Within hybrid DFT (HSE06), calcium tin oxide (space group Cmcm) is found to have a calculated energy band gap of 4.33 eV. When CaSnO3 (Pnma) is measured, the band gap is 4.4 eV (powder, diffuse reflectance).

hexagonal lanthanum(III) oxide (space group P-3m1) was studied in DD-r2SCANH with spin-orbit coupling, where its calculated energy band gap equals 6.05 eV. Experimentally, La2O3 (P-3m1) has a band gap of 6.0 eV.